[MACE-MPA-0 (machine-learned potential)] CaZnAsBr in R3m (remark: doubtful: it relaxed to a cell whose proportions differ from the given one's by over 8%): lowest zone-center optical phonon frequency (negative if imaginary) = -93.71 cm⁻¹
[PBE] ErFeGe in Pmc21: enthalpy of formation = -0.51 eV atom⁻¹
[r²SCAN] Ga2AlInSe6 in Cm: enthalpy of formation = -0.68 eV atom⁻¹
[PBE] WN in P63mc, +4.5% shear strain between [0001] and [1-100]: electronic density of states near the Fermi level (within about 0.2 eV) = 0.690 states/eV per atom, average vF = 3.694 10⁵ m/s
[MACE-MPA-0 (machine-learned potential)] Sc2Ag5Al in R-3m, -3% uniaxial strain along [11-20]: energy relative to the unstrained structure = 1.131 meV atom⁻¹, longitudinal stress in uniaxial tension (+) or compression (−) = -0.630 GPa
[PBE0] Al3B5N8 in Pmm2: computed smallest direct gap = 5.009 eV
[PBE+D3(BJ)] demicheleite-(Br) (BiSBr) in Pnma: volumetric mass density = 6.628 g/cm3, mean nearest-neighbor separation = 2.769 Å, lattice parameter a = 8.153 Å, b lattice parameter = 4.054 Å, lattice parameter c = 9.730 Å, mean Br-site bond distance (CN = 2) = 3.046 Å; vs experimental value: density = 6.83 g/cm³ (298 K, X-ray), a = 8.02, b = 4.01, c = 9.7 Å (diffraction, on the paper's own axes)
[optB88-vdW] HfSSe in C2/m (remark: doubtful): conduction-band effective mass = 0.47 m0
[CHGNet 0.3.0 (machine-learned potential)] NiZnTi2O6 in R3: average volume per atom = 10.5 Å³/atom
[PBE] MnPt6Ni5 in P4/mmm, +1% biaxial strain in the (001) plane: net magnetic moment μ = 0.80 μB/atom
[PBEsol] TaVN2 in P-6 (remark: doubtful): electronic density of states near the Fermi level (within about 0.4 eV) = 0.311 states/eV per atom
[r²SCAN] ZrVN2 in P4/mmm (remark: doubtful): average volume per atom = 10.9 Å³/atom
[LDA] ordered In0.5Al0.5As0.5Sb0.5 in R3m: lowest zone-center optical phonon frequency (negative if imaginary) = 46.32 cm⁻¹
[LDA] PbSi3C2Ge2 in P3m1: average volume per atom = 16.1 Å³/atom
[r²SCAN+rVV10] ReMo3Se8 in Imm2: computed VBM–CBM gap = 0.00 eV
[PBE] ordered Mg0.875Zn0.125O in Cmmm: conduction-band effective mass = 0.34 m0
[SevenNet-0 (machine-learned potential)] Ga3PAs2 in P3m1, -0.75% biaxial strain in the (0001) plane: average volume per atom = 22.5 Å³/atom
[optB86b-vdW] ordered Hf0.5Zr0.5W0.5Mo1.5 in R3m, +3% biaxial strain in the (0001) plane: electronic density of states near the Fermi level (within about 0.2 eV) = 0.530 states/eV per atom
[B3LYP] ZnSnO2 in P4mm, at 4 GPa: computed VBM–CBM gap = 2.18 eV
[LAK] rhodochrosite (MnCO3) in R-3c (remark: doubtful): hole effective mass mh* harmonically averaged over directions = 3.899 m0
[PBE] Sc2AlBiO6 in R3, on the lattice of Sc2TiBiO6: computed VBM–CBM gap = 2.56 eV
[PBE] fluorite-type CoSi2 in Fm-3m: lattice parameter a = 5.360 Å, volumetric mass density = 4.965 g/cm3, mean nearest-neighbor separation = 2.321 Å, shortest Co–X distance (X any atom) = 2.321 Å; vs experimental value: a = 5.37 Å (CaF2 type), density = 4.94 g/cm³ (cubic, theoretical density)
[PBE] Sr2ZrHfO6 in P4/mcc: conduction-band effective mass = 0.68 m0
[PBE+D3(BJ)] MgSiO3 in R3c: enthalpy of formation = -2.65 eV atom⁻¹; vs experimental value: MgSiO3 (enstatite, Pbca): formation enthalpy = -1547.8 kJ/mol (298 K)
[rSCAN] ordered CoNi3Si1.5Ge0.5 in P3m1, at 15 GPa: electronic density of states near the Fermi level (within about 0.4 eV) = 0.565 states/eV per atom
[PBEsol] HfSn2O6 in I4/mmm: volumetric mass density = 8.701 g/cm3, mean nearest-neighbor separation = 2.192 Å, lattice parameter a = 3.585 Å, lattice parameter c = 15.21 Å, mean Sn-site bond distance (CN = 8) = 2.199 Å
[PBEsol] Zn4VN4 in P-43m: average volume per atom = 11.5 Å³/atom
[MACE-MPA-0 (machine-learned potential)] Ba2SrTi3O9 in Pmm2, +1% uniaxial strain along [010]: average volume per atom = 13.1 Å³/atom
[PBE] Zr3TiO6Te2 in Pm, -0.8% biaxial strain in the (010) plane: energy relative to the unstrained structure = 0.874 meV atom⁻¹, ⟨σ∥⟩ (tension positive) = -0.727 GPa
[TPSS] ordered Cs0.5Rb0.5AlBr0.5Cl2.5 in Imm2, on the lattice of CsRbTl2BrCl5: computed VBM–CBM gap = 2.55 eV
[PBE] AlN in Fm-3m: bulk modulus = 246 GPa; vs experimental value: bulk modulus = 295 GPa (powder, diamond anvil cell equation of state)
[rev-vdW-DF2] GaAl2B3N6 in P3m1, at 4 GPa: average volume per atom = 8.1 Å³/atom